We ran r2SCAN on Fe₆NbGe₆ in P6/mmm, No. 191 and found that its volume is 13.6 Å³/atom. As measured, it has a volume of 13.40 Å³/atom (diffraction).
When MgSe₂O₅ (magnesium diselenite) in Pbcn, No. 60 is calculated with r2SCAN, the volume is 13.4 Å³/atom.
When Sr₁₀O₂₅P₆ in P3, No. 143 is calculated with r2SCAN, the volume is 14.6 Å³/atom.
When Mg3BN3 in P63/mmc is calculated with PBEsol, the volume is 12.4 Å³/atom. In the lab, it shows a volume of 12.46 Å³/atom (diffraction).
When C₆H₈O₂N₃Cl in P2₁/c, No. 14 is calculated with r2SCAN+D4, the volume is 9.7 Å³/atom. Experimentally, C6H8O2N3Cl (P21/c) has a volume of 10.38 Å³/atom (298 K, diffraction).
When AlFeKH₆ in Imma, No. 74 is calculated with r2SCAN, the volume is 8.7 Å³/atom.
When Mn₆MgP₄ in P6̄m2, No. 187 is calculated with r2SCAN, the volume is 12.8 Å³/atom.
We ran r2SCAN on ErCoIn5 in P4/mmm and found that its volume is 21.7 Å³/atom.
We ran r2SCAN on CuIrB in Fdd2, No. 43 and found that its volume is 11.7 Å³/atom. Measurements on it find a volume of 11.74 Å³/atom (diffraction).
We ran r2SCAN on BaZnO₂ (barium zinc oxide) in P3₁21, No. 152 and found that its volume is 16.8 Å³/atom. As measured, it has a volume of 17.00 Å³/atom (diffraction).
When olivine-type Mn₂SiS₄ in Pnma, No. 62 is calculated with r2SCAN, the volume is 19.7 Å³/atom. Measurements on it find a volume of 20.00 Å³/atom (diffraction).
We ran r2SCAN+rVV10 on Bi₄Ti₅ in I4/m, No. 87 and found that its volume is 23.5 Å³/atom.
When villiaumite (sodium fluoride) is calculated with r2SCAN+rVV10, the volume is 11.9 Å³/atom. In the lab, it shows a volume of 12.44 Å³/atom (303 K, diffraction).
When CuAl2-type iron distannide is calculated with r2SCAN, the volume is 19.2 Å³/atom. When it is measured, the volume is 18.97 Å³/atom (diffraction).
When RhSm₂Ge₂ in C2/m, No. 12 is calculated with r2SCAN, the volume is 21.6 Å³/atom.
We ran r2SCAN on L21 AlCu₂Sc and found that its volume is 14.6 Å³/atom.